First-principles data

| Compound | Symmetry | System | Theory | Remark | Highest optical phonon frequency at Γ [cm⁻¹] | expt. |
|---|---|---|---|---|---|---|
| PbSb2O6-type O6Sb2Sr | P-31m, no. 162 | - | DFT-PBEsol | without LO-TO splitting | 648 | - |
| rock-salt TiC | Fm-3m | +1.6% biaxial strain in the (110) plane | DFT-r2SCAN | without LO-TO splitting | 507 | - |
| MoAl3 | Pm-3m | - | DFT-PBEsol | without LO-TO splitting | 352 | - |
| Lu | P63/mmc | at 1 GPa | DFT-PBEsol | without LO-TO splitting | 131 | - |
| D022 NbAl3 | I4/mmm | - | DFT-PBEsol | without LO-TO splitting | 361 | - |
| rhombohedral perovskite KNbO3 | - | - | DFT-PBEsol | without LO-TO splitting | 568 | highest zone-centre phonon = 600 cm⁻¹ (A1(TO) frequency) |
| GaInN2 | P-4m2, no. 115 | - | DFT-PBEsol | without LO-TO splitting | 611 | - |
| Cd2Se3Zn | I-4m2, no. 119 | - | DFT-PBE | without LO-TO splitting | 199 | - |
| AuCu3-type In3Sc | Pm-3m, no. 221 | - | PET-OMAD-S (machine-learned potential) | without LO-TO splitting | 185 | - |
| Co2HfSi2 | I4/mmm, no. 139 | - | PET-OMAD-S (machine-learned potential) | without LO-TO splitting | 528 | - |
| zinc-blende GeSi | - | at 0.5 GPa | DFT-PBEsol | without LO-TO splitting | 412 | Si0.5Ge0.5 (diamond-type random alloy, Fd-3m): highest zone-centre phonon = 490 cm⁻¹ (film, 300 K, Raman scattering) |
| rock-salt LaS | Fm-3m, no. 225 | -2.4% biaxial strain in the (001) plane, other dimensions held | DFT-r2SCAN | without LO-TO splitting | 292 | - |
| WZ InP | - | - | PET-OMAD-S (machine-learned potential) | without LO-TO splitting | 321 | InP (F-43m): highest zone-centre phonon = 304 cm⁻¹ (at room temperature, by Raman scattering, on a single crystal) |
| CaRu2Ge2 | I4/mmm | - | DFT-PBEsol | without LO-TO splitting | 287 | - |
| Al4P3As | R3m | - | DFT-PBEsol | without LO-TO splitting | 454 | - |
| InN2Sc | R3m, no. 160 | - | DFT-PBE | without LO-TO splitting | 570 | - |
| ε-FeSi | P213 | at 6 GPa | DFT-PBEsol | without LO-TO splitting | 499 | FeSi (cubic B20, P213) at ambient pressure: highest zone-centre phonon = 454 cm⁻¹ (single crystal, 4 K, far-infrared reflectivity) |
| hcp Ag | P63/mmc, no. 194 | +1% biaxial strain in the (0001) plane, other dimensions held | EAM (force field) | without LO-TO splitting | 165 | - |
| Al4As3Sb | I-42m, no. 121 | - | DFT-PBEsol | without LO-TO splitting | 368 | - |
| Cu3Au-type Ir3Zr | - | - | PET-OMAD-S (machine-learned potential) | without LO-TO splitting | 209 | - |
| O2Ru | P42/mnm, no. 136 | - | PET-OMAD-S (machine-learned potential) | without LO-TO splitting | 711 | highest zone-centre phonon = 716 cm⁻¹ (rutile, single crystal, B2g, highest of Raman-active modes only, Raman scattering) |
| fluorite-type AuGa2 | - | - | DFT-PBEsol | without LO-TO splitting | 150 | - |
| Al3NiPtRh | P4mm, no. 99 | - | DFT-r2SCAN | without LO-TO splitting | 376 | - |
| C15 LaNi2 | - | - | DFT-PBEsol | without LO-TO splitting | 232 | - |